crystal & symmetry & system & theory & remark & volume per atom [A^3/atom] & lab value \\
\hline
trigonal LiMo3Se6 & P-3m1 & - & PBE+D3(BJ) & - & 18.3 & - \\
rhombohedral cadmium germanium phosphide & R3m & - & PBEsol & - & 22.8 & CdGeP2 (I-42d): volume 22.15 Å³/atom (diffraction) \\
rhombohedral In3AlO6 & R3 & under uniaxial strain of -1.6% in the [0001] direction & PBE & - & 11.8 & - \\
Si4GeSn3 & P2 & - & PBEsol & - & 25.3 & - \\
cubic Ag3Sn & Pm-3m & - & PBE & - & 19.4 & Ag3Sn (Pmmn): volume 18.49 Å³/atom (diffraction) \\
orthorhombic Li12Au4SO11 & Amm2 & - & PET-MAD-S 1.6 (machine-learned potential) & - & 11.2 & - \\
trigonal tin dioxide & P3221 & - & r²SCAN & - & 16.7 & SnO2 (P42/mnm): volume 11.92 Å³/atom (diffraction) \\
AlB3N4 & Imm2 & - & PET-MAD-S 1.6+D3(BJ) (machine-learned potential) & - & 10.2 & - \\
monoclinic Mo4SSe7 & Pm & under uniaxial strain of +1.2% in the [100] direction & PET-MAD-S 1.6+D3(BJ) (machine-learned potential) & - & 20.6 & - \\
orthorhombic Al2PCl & Pmn21 & - & PBE & doubtful & 27.3 & - \\
CaF2-type nickel disilicide & - & - & GFN1-xTB (tight binding) & - & 15.0 & volume 13.17 Å³/atom (diffraction) \\
Sc2GaAlN4 & P3m1 & -0.8% biaxial strain in the (0001) plane & PBEsol & - & 12.4 & - \\
Ga4AsSb3 & Fmm2 & Amm2 order with 50% unlike pairs & PBE & - & 28.4 & - \\
tetragonal Hf2Pd3AlCl2 & I-4m2 & - & PBE+D3(BJ) & - & 19.8 & - \\
wurtzite SiGe & P63mc & +4.5% biaxial strain in the (0001) plane & SCAN & - & 22.8 & - \\
rhombohedral CdMn2ZnTe4 & R3m & - & SevenNet-l3i5 (machine-learned potential) & - & 32.5 & - \\
tetragonal SnSi3 & P-4m2 & biaxial ε∥ = -3%, (001) plane & GFN1-xTB (tight binding) & - & 23.4 & - \\
hexagonal Co6TiSiGe5 & P6mm & at a pressure of 10 GPa & LDA & - & 11.5 & - \\
ZrTiS4 & P-4m2 & at 2 GPa & PBEsol & - & 18.4 & - \\
orthorhombic HAuO2 & Pmn21 & at a pressure of 10 GPa & TPSS & - & 9.6 & - \\
2H-copper gallium oxide & - & - & WC & - & 11.0 & CuGaO2 (R-3m): volume 11.32 Å³/atom (diffraction) \\
orthorhombic SrPbGeO4 & P212121 & biaxial ε∥ = +0.75%, (010) plane & PET-MAD-S 1.6 (machine-learned potential) & - & 15.8 & - \\
tetragonal Ba2ZrSnO6 & P4/mmm & - & rigid-ion Morse (force field) & - & 14.4 & - \\
orthorhombic V2WMoS8 & Pmm2 & biaxial ε∥ = -1.5%, (010) plane & PBE+D3(BJ) & - & 16.4 & - \\